Calculated properties

Ag4SiCS6 [Pm, No. 6] was studied in DFT-r2SCAN, where its ρ equals 4.512 g/cm^3, its mean distance to the closest neighbouring atom equals 2.076 Å, its lattice constant a equals 3.635 Å, its b-axis length equals 11.76 Å, its c-axis lattice parameter equals 5.716 Å and its angle between the a and c axes of the conventional cell equals 91.40 deg. Zr3TiO8 [P-43m] (-1.2% biaxial strain in the (001) plane) was studied in MN15-L (remark: doubtful), where its direction-averaged hole mass m_h (harmonic mean) equals 2.434 mₑ. Within DFT-r2SCAN, Pb3HgS4 [Pmm2, No. 25] is found to have an average volume per atom of 26.0 A^3/atom. Within DFT-r2SCAN, Sc2LiAgSe4 [Ima2, No. 46] is found to have an average volume per atom of 21.5 A^3/atom. TiGeO4 [C2/m] (C2/m order with 75% unlike pairs) was studied in DFT-PBEsol, where its median energy of optical transitions equals 6.729 eV and its relative energy vs. the C2/m ordering with 25% heteroatomic pairs equals -7.719 meV atom⁻¹. Within DFT-HSE06, AgAlTe2 [Fdd2] is found to have a computed band gap E_g of 2.06 eV. Measurements on AgAlTe2 (I-42d) find a band gap of 2.35 eV. Al4N2AsP [P3m1] (at 10 GPa) was studied in vdW-DF-C09, where its DOS near E_F (about ±0.2 eV) equals 0.222 states/eV per atom. Within DFT-HSE06, Hf3Sn [Pm-3n] (on the lattice of Ta3Sn) is found to have a computed band gap E_g of 0.00 eV. Mn2Ni3 [R-3m, No. 166] was studied in PBEsol+DMFT, where its computed band gap E_g equals 0.00 eV. W2Ru3Ni [Cm, No. 8] was studied in DFT-PBEsol, where its DOS near E_F (about ±0.2 eV) equals 1.057 states/eV per atom. Within DFT-PBEsol, Nb7W5 [Cmmm, No. 65] is found to have a DOS near E_F (about ±0.4 eV) of 0.810 states/eV per atom. Zr8Zn2GaPd [P422, No. 89] was studied in DFT-r2SCAN, where its DOS near E_F (about ±0.4 eV) equals 1.139 states/eV per atom.